| Formula | Space group | Case | measured | Theory | Remark | Result |
|---|---|---|---|---|---|---|
| delta′-SrSiO₃ | - | - | - | HSE06 | - | computed least direct gap 6.53 eV; computed band gap with spin-orbit coupling 6.51 eV |
| Rb2ThMo3O12 | C2/c | - | - | an optimally tuned hybrid with spin-orbit coupling | - | computed band gap 6.13 eV |
| orthorhombic Bi₂TiO₅ | Cmc2₁ | - | - | r2SCAN+rVV10 | - | hole mass in the heaviest direction 6.00 mₑ; holes' distance to the next band at their edge 0.28 eV; holes' least distance to the next band, among the states near their edge 0.16 eV; distance from the holes' edge to the other spin's 0.00 eV |
| monoclinic Cu₂Al₂TeSe₃ | C2 | (101) face | - | r²SCAN | - | surface energy 0.47 J/m² |
| γ-FeO(OH) | Cmc2₁ | (061) face | FeO(OH) (lepidocrocite (γ), Cmcm): mean surface energy 0.62 J/m² (surface enthalpy, unhydrated surface) | r2SCAN+U | - | surface energy 0.71 J/m² |
| Cu3Au-type Zr₃In | - | - | - | r2SCAN+rVV10 | - | density 7.31 g/cm³; energy above competing phases -44 meV/atom; cohesive energy 5.43 eV/atom; states at Fermi level 0.69 per eV per atom |
| Cd2Sn2Sb3As | C2 | - | - | Boltzmann equation in r2SCAN+rVV10 | - | share of the lattice thermal conductivity that is tunnelling between modes at 300 K by the Boltzmann equation in r2SCAN 1.71 %; mean width of the phonons, as a share of their frequency, at 300 K by the Boltzmann equation in r2SCAN 1.98 % |
| tetragonal LaNi₄P₃ | P4/mmm | - | - | PBEsol | - | density 6.88 g/cm³; energy above competing phases 72 meV/atom; states at Fermi level 0.80 per eV per atom |
| rhombohedral Ba₈AuN₄ | R3̄m | - | - | Eliashberg theory (on r2SCAN's linear response, with PBEsol's spin-orbit correction) | - | Sommerfeld coefficient γ in r2SCAN, with any correction for spin-orbit coupling 10.03 mJ/(mol K²); superconducting temperature by anisotropic Eliashberg theory in r2SCAN, with any correction for spin-orbit coupling 0.0 K; electron-phonon coupling λ 0.16; superconducting temperature by isotropic Eliashberg theory 0.0 K; product of λ and the phonons' mean square energy in r2SCAN, with any correction for spin-orbit coupling 62 meV²; logarithmic mean energy of the phonons that couple in r2SCAN, with any correction for spin-orbit coupling 10.5 meV |
| AlTe | P63/mmc | - | - | HSE06 | - | magnetic moment 0.00 μB per atom |
| Cu2MgSiSe2S2 | C2 | - | - | r²SCAN | - | shear modulus 29 GPa; Young's modulus 77 GPa |
| MgHg2Se3 | Imm2 | temperature: 900, bands: hse06, carriers: electrons, doping: 19 | - | perturbation theory (r2SCAN) | - | electronic permittivity, as AMSET was given it 8.3 |
| monoclinic Hf₅N₂ | C2/c | (112) face | - | r²SCAN | - | surface energy 2.06 J/m² |
| chalcopyrite ZnSnP2 | I-42d | temperature: 900, bands: hse06, carriers: electrons, doping: 19 | - | r2SCAN's bands fitted to HSE06's (with spin-orbit coupling) | - | band gap of the bands used, in HSE06 with spin-orbit coupling 1.66 eV |
| cubic La₆PrTe₈ | Fm3̄m | - | - | r2SCAN, with independent particles | - | film's extinction coefficient k at 365 nm 0.70; film's refractive index n at 365 nm 2.75 |
| GeSi2O6 | C2/c | - | - | r²SCAN | - | lattice thermal conductivity along a at 300 K by the Boltzmann equation in r2SCAN 4.93 W/(m K); lattice thermal conductivity along b at 300 K by the Boltzmann equation in r2SCAN 2.78 W/(m K); lattice thermal conductivity along c at 300 K by the Boltzmann equation in r2SCAN 4.41 W/(m K); free path beyond which half of the heat is carried at 300 K by the Boltzmann equation in r2SCAN 6.5 nm; mean lattice thermal conductivity with one isotope of each element at 300 K by the Boltzmann equation in r2SCAN 4.04 W/(m K); share of the heat-carrying phonons' scattering that is by four-phonon collisions at 300 K by the Boltzmann equation in r2SCAN 30.1 % |
| Ba2N | R-3m | - | - | optB86b-vdW | - | magnetic moment 0.00 μB per atom |
| chalcopyrite-type CuPN₂ | - | - | - | r2SCAN's bands fitted to HSE06's (with spin-orbit coupling) | - | band gap of the bands used, in HSE06 with spin-orbit coupling 3.26 eV |
| trigonal SrPdTeO₆ | P3̄1c | temperature: 600, bands: hse06, carriers: electrons, doping: 19 | - | strained cells' levels (r2SCAN, without spin-orbit coupling) | - | electrons' deformation potential 3.3 eV |
| stannite Cu₂HgGeTe₄ | I4̄2m | - | density 6.783 g/cm³ (stannite, 300 K, X-ray) | HSE06 | - | computed least direct gap 0.42 eV; computed band gap with spin-orbit coupling 0.18 eV; density 6.56 g/cm³; energy above competing phases -13 meV/atom |
| monoclinic Pb₂MgUO₆ | P2₁/c | wavelength: 193, thickness: 2000, diameter: 80, bias: 5, gap: HSE06, bands: hse06 | - | a photodiode's simulation (drift-diffusion, with HSE06's gap and carriers and r2SCAN's spectrum) | - | photodiode bandwidth 0.89 GHz; quantum efficiency at 193 nm 100 %; bandwidth-efficiency product 0.89 GHz; saturation current density 370.4 A/cm² |
| tetragonal LiRhPb₄ | I4/mcm | - | - | r2SCAN+rVV10 | - | magnetic moment 0.00 μB per atom |
| trigonal BaMg₂P₂ | P3̄m1 | temperature: 300 | - | Boltzmann equation in PBEsol | - | mean lattice thermal conductivity at 300 K by the Boltzmann equation in PBEsol 5.77 W/(m K); lattice thermal conductivity in its worst direction at 300 K by the Boltzmann equation in PBEsol 4.87 W/(m K); ratio of the best direction's lattice thermal conductivity to the worst's at 300 K by the Boltzmann equation in PBEsol 1.28; mean width of the phonons, as a share of their frequency, at 300 K by the Boltzmann equation in PBEsol 1.30 %; share of the lattice thermal conductivity that is tunnelling between modes at 300 K by the Boltzmann equation in PBEsol 1.00 % |
| cubic DyFeO₃ | Pm3̄m | - | DyFeO3 (Pnma): band gap 2.1 eV (nanostructure) | r2SCAN+U | 4f levels left out | computed least direct gap 2.70 eV |
| orthorhombic SrYScTe₄ | Pnma | - | - | r²SCAN | - | volume 32.9 Å³ per atom |
| rhombohedral Dy₉B₅S₂₁ | R3 | - | - | r²SCAN | - | bulk modulus 74 GPa |
| cubic NaPb₇ | Fm3̄m | - | - | Eliashberg theory (on r2SCAN's linear response, with PBEsol's spin-orbit correction) | - | coherence length without defects in r2SCAN, with any correction for spin-orbit coupling 33 nm; product of λ and the phonons' mean square energy 51.7 meV²; logarithmic mean energy of the phonons that couple in r2SCAN, with any correction for spin-orbit coupling 4.5 meV |
| rhombohedral Ba₃Sc₄O₉ | R3̄c | - | - | r²SCAN | - | formation energy -3.52 eV per atom |
| tetragonal Ti₄NbIn₃ | P4/mmm | - | - | r²SCAN | - | formation energy -0.22 eV per atom |
| orthorhombic CsEr₂Cu₃Se₅ | Cmcm | - | - | r²SCAN | 4f moments left out | magnetic moment 0.00 μB per atom |
| orthorhombic CaRu₂IrB₂ | Cmmm | - | - | r²SCAN | - | formation energy -0.43 eV per atom |
| orthorhombic Zr₂TiN₃ | Immm | - | - | a calculation of the electrons' pair interaction (RPA screening on LDA's bands, with Morel-Anderson retardation) | - | Coulomb repulsion μ* for phonons of 25 meV 0.11 |